LiBO2 in Pca21 / HSE06 / calculated lowest direct bandgap 10.24 eV / mass per unit volume 2.90 g cm⁻³ / energy relative to competing phases -19 meV per atom; vs measured: LiBO2 (P21/c): optical gap = 7.56 eV (vacuum-UV transmission cutoff); LiBO2 (phase not stated): density = 2.18 g/cm³ (298 K, monoclinic)
MgBa₂F₆ in I4/mmm / r2SCAN0 / calculated energy band gap 10.22 eV
(010) PdZr surface in Cmcm / r²SCAN / work function Φ 3.76 eV
AgBaF₄ in I4/mcm / a test of r2SCAN+rVV10's magnetic order (no splitting calculated) / average altermagnetic spin splitting (HSE06) 0.000 eV
Cd₂Cu₃CsS₄ in I4̄m2 / HSE06 / average volume per atom 22.0 Å³ per atom
USeS in P6̄2m / r²SCAN / max. atomic moment 1.94 μB / magnetization 0.00 T / abs((N_↑ − N_↓)/(N_↑ + N_↓)) at E_F 0.0 % / energy gain of the FM state over the most stable alternative spin configuration -36 meV per magnetic atom; vs measured: USeS (Pnma): saturation moment per atom = 0.3633 μB (2 K, SQUID magnetometry)
K₂SrS₂O₈ in R3̄m / r2SCAN+rVV10 / ΔH_f -2.29 eV per atom
BeLi₂O₂ in Iba2 / HSE06 / calculated energy band gap 7.92 eV
BaCN₂ in I4/mcm / r2SCAN+rVV10 / mass per unit volume 4.59 g cm⁻³ / energy relative to competing phases -435 meV per atom / atomisation energy per atom 5.87 eV per atom; vs measured: BaCN2 (orthorhombic, Pn21a or Pnma): density = 3.11 g/cm³ (single crystal, X-ray density, X-ray diffraction)
VRb₂Cl₄ in I4/mmm / r2SCAN+rVV10 / ΔH_f -2.10 eV per atom
LaBN₂ in R3̄c / r2SCANh / calculated lowest direct bandgap 3.08 eV / mass per unit volume 5.68 g cm⁻³ / energy relative to competing phases 16 meV per atom
AgI in P6₃mc / r2SCAN+rVV10 / average volume per atom 31.8 Å³ per atom; vs measured: AgI (P6mm): volume = 34.45 Å³/atom (diffraction)